crystal & symmetry & case & expt. & method & calculated smallest direct gap [eV] \\
\hline
GaAl2BN4 & No. 156 & - & - & DFT (PBEsol) & 3.404 \\
wurtzite boron nitride & - & +3% uniaxial strain along [11-20], other dimensions held & BN (hexagonal (layered), P63/mmc): smallest direct gap 6.42 eV (film, 300 K, photocurrent excitation spectroscopy) & GW (G₀W₀@PBE) & 9.803 \\
InGaAl2Sb4 & No. 6 & - & - & HSE06@PBE & 0.629 \\
wurtzite InP & P63mc & -3% biaxial strain in the (11-20) plane, other dimensions held & InP (P63mc): band gap 1.42 eV (nanostructure, 300 K, photoluminescence) & HSE06@PBE & 1.775 \\